First-principles data

Compound & Symmetry & Functional & Computed smallest direct gap [eV] & experiment \\
\hline
monoclinic manganese selenide & Cc & HSE & 2.85 & MnSe (F-43m): band gap 3.4 eV (film) \\